| Crystal | Space group | Case | observed | Method | Remark | Top optical phonon [cm-1] |
|---|---|---|---|---|---|---|
| AsScSeTe2 | R3m | - | - | PET-OMAD-S+D3(BJ) (machine-learned potential) | without LO-TO splitting | 266 |
| ordered HgSe0.5Te0.5 | P3m1 | +3% strain along the [11-20] axis, no transverse cell relaxation | - | PBEsol | without LO-TO splitting | 153 |
| TiAl intermetallic | P-6m2 | -1% (0001) biaxial strain | - | EAM (force field) | without LO-TO splitting | 282 |
| WAsBr | - | 2D form | - | PET-OMAD-S (machine-learned potential) | without LO-TO splitting | 259 |
| Co4Pd intermetallic | Cmcm | - | - | SevenNet-l3i5 (machine-learned potential) | without LO-TO splitting | 291 |
| Fe4CoPd5 | P4/mmm | - | - | PET-OMat-S (machine-learned potential) | without LO-TO splitting | 236 |
| alpha-AgGaO2 | - | - | highest zone-centre phonon = 674 cm⁻¹ (3-layer polytype, powder, Raman) | vdW-DF-cx | without LO-TO splitting | 654 |
| Ga3AlP3Sb | Pmm2 | - | - | PET-MAD-S 1.6 (machine-learned potential) | without LO-TO splitting | 431 |
| MoS2 (molybdenum sulfide) | - | 2D form, +1.6% in-plane uniaxial strain perpendicular to the shortest lattice vector, other dimensions fixed | - | PBEsol | without LO-TO splitting | 469 |
| CsCl-type LiMg | - | - | - | AM05 | without LO-TO splitting | 355 |
| InAlSn4O2 (indium aluminum tin oxide) | P-6m2 | - | - | SevenNet-0 (machine-learned potential) | without LO-TO splitting | 398 |
| NbP (niobium phosphide) | I41md | - | highest zone-centre phonon = 389.2 cm⁻¹ (non-centrosymmetric body-centred tetragonal (NbAs type), single crystal, 300 K, polarized micro-Raman) | PBEsol | without LO-TO splitting | 390 |
| ordered Sn0.5Ge0.25Si0.25 | Pmm2 | +1% (001) biaxial strain | - | LDA | without LO-TO splitting | 338 |
| CoCu3 intermetallic | P-6m2 | - | - | EAM (force field) | without LO-TO splitting | 279 |
| SnOS | P213 | - | - | PBEsol | without LO-TO splitting | 518 |
| Sn2ZrTiO6 (tin zirconium titanium oxide) | P4mm | - | - | MACE-MPA-0 (machine-learned potential) | doubtful: it relaxed to a cell whose proportions differ from the given one's by over 8%; without LO-TO splitting | 872 |
| GeSi11 | Pmm2 | +2% strain applied along the [010] axis | - | Tersoff (force field) | without LO-TO splitting | 528 |
| ordered WSe1.5S0.5 | - | 2D form | - | Stillinger-Weber (force field) | without LO-TO splitting | 462 |
| rock salt SnS | - | - | - | PBEsol | without LO-TO splitting | 71 |
| Ti3NbSi4 (titanium niobium silicide) | Pmmm | - | - | PET-MAD-S 1.6 (machine-learned potential) | without LO-TO splitting | 403 |
| SrHfP2 (strontium hafnium phosphide) | R-3m | at a pressure of 1 GPa | - | revPBE | without LO-TO splitting | 322 |
| IrTe2 (iridium telluride) | P-3m1 | - | - | PBE | without LO-TO splitting | 166 |
| chalcopyrite ZnGeP2 | I-42d | +1.5% strain along the [001] axis, no transverse cell relaxation | unstrained ZnGeP2 (I-42d): highest zone-centre phonon = 399 cm⁻¹ (optical phonon spectroscopy) | PBEsol | without LO-TO splitting | 377 |
| Cu2ZnTiS4 (copper zinc titanium sulfide) | I-42m | - | - | r2SCAN | without LO-TO splitting | 411 |